Crystal & Symmetry & System & measured & Method & Theoretical bandgap energy [eV] \\
\hline
ordered Ge$_{0.9}$Sn$_{0.1}$ & Cm & - & Ge0.9Sn0.1 (alloy, Fd-3m): smallest direct gap = 0.53 eV (film, 59 nm, 82 K, photovoltage spectroscopy) & GFN1-xTB (tight binding) & 0.00 \\
Rb2ClI & P4/mmm & (110) surface, 14.6 Å film & - & revPBE+D3(BJ) & 3.90 \\